Calculated properties

[r2SCAN] NbH (I4/mmm), +0.75% biaxial strain in the (001) plane: volume = 10 Å³/atom
[PET-OMat-S (machine-learned potential)] half-Heusler BiPtLu: volume = 25 Å³/atom
[GFN1-xTB (tight binding)] Ga3AlAs4 (Amm2): volume = 23 Å³/atom
[PBEsol] PtPd2NiSi4 (Pm), at 4.5 GPa: volume = 14 Å³/atom
[PBE+D3(BJ)] VMo₂WS₈ (P3m1, trigonal), +1% [11-20] uniaxial strain: volume = 17 Å³/atom
[PET-OMat-S+D3(BJ) (machine-learned potential)] Ga₂BeO₄ (P2₁/m, monoclinic), +2.4% (001) biaxial strain: volume = 12 Å³/atom
[LDA] Ge2Mg2SeTe3 (P4/mmm): volume = 24 Å³/atom
[r2SCAN] AlScBi₂O₆ (P4/mmm, tetragonal): volume = 12 Å³/atom
[PET-OMat-S (machine-learned potential)] InB₄P₅ (Cm, monoclinic): volume = 14 Å³/atom
[PBEsol] Al₅CoW₂ (P4/mmm, tetragonal), +0.5% [100] uniaxial strain: volume = 14 Å³/atom
[PBEsol] CsCdI2Br (Pmmm): volume = 38 Å³/atom
[r2SCAN] Sn₃HfO₈ (Cmmm, orthorhombic), at 1.5 GPa: volume = 11 Å³/atom
[PBE] ZrZn3 (P63/mmc): volume = 17 Å³/atom
[PBEsol] CoSe (cobalt(II) selenide) (P6₃/mmc, hexagonal): volume = 14 Å³/atom [lab value: volume = 15.12 Å³/atom (diffraction)]
[PET-OMAD-S (machine-learned potential)] InYPb₂Te₅ (P2₁, monoclinic): volume = 33 Å³/atom
[r2SCAN] BiRbK₂F₆ (Fm-3m, cubic): volume = 23 Å³/atom
[PET-MAD-S 1.6 (machine-learned potential)] ordered Si₂.₅Ge₀.₅N₄ (Pm, monoclinic), +3% [100] uniaxial strain: volume = 11 Å³/atom
[RPBE+D3] AgLiB₂ (P-6m2, hexagonal), at 6 GPa: volume = 11 Å³/atom
[PBE] Tl₃ClBr₂ (P-6m2, hexagonal), +2.4% (0001) biaxial strain: volume = 38 Å³/atom
[PET-MAD-S 1.6 (machine-learned potential)] trigonal magnesium bismuthide: volume = 28 Å³/atom
[SevenNet-l3i5 (machine-learned potential)] Ge₃CO₈ (Cmmm, orthorhombic) (remark: doubtful: it relaxed to a cell whose proportions differ from the given one's by over 8%): volume = 10 Å³/atom
[MACE-MPA-0+D3(BJ) (machine-learned potential)] CoSbS (cobalt antimony sulfide) (P2₁3, cubic), -1.6% (001) biaxial strain: volume = 16 Å³/atom [lab value: unstrained CoSbS (Pmn21): volume = 17.15 Å³/atom (diffraction)]
[MACE-MPA-0 (machine-learned potential)] Sn₂NiCu₃Ag₂ (Pm, monoclinic): volume = 16 Å³/atom
[MACE-MPA-0 (machine-learned potential)] Ta3Sn (Pm-3n), -1.2% biaxial strain in the (001) plane: volume = 18 Å³/atom [lab value: unstrained Ta3Sn (Pm-3n): volume = 18.36 Å³/atom (diffraction)]
[LDA] Li₂GeWO₆ (R-3, rhombohedral): volume = 9 Å³/atom
[PBE] Ge2STe (Cm), -2% biaxial strain in the (100) plane: volume = 25 Å³/atom
[LDA] ReMoTe₄ (Cm, monoclinic): volume = 25 Å³/atom
[LDA] Sn (Fm-3m): volume = 26 Å³/atom [lab value: Sn (I41/amd): volume = 27.06 Å³/atom (298 K, diffraction)]
[PET-OMat-S (machine-learned potential)] hexagonal Na3Sb (P63/mmc), +1% uniaxial strain along [1-100]: volume = 30 Å³/atom [lab value: unstrained Na3Sb (P63/mmc): volume = 29.48 Å³/atom (diffraction)]
[optB88-vdW] AuSb₂GaSe₅ (P3m1, trigonal): volume = 25 Å³/atom
[PBEsol] MoZrN₂ (R-3m, rhombohedral), -1.5% (0001) biaxial strain: volume = 11 Å³/atom
[PBE] simple cubic bismuth, at 1 GPa: volume = 34 Å³/atom [lab value: Bi (R-3m) at ambient pressure: volume = 34.99 Å³/atom (4 K, diffraction)]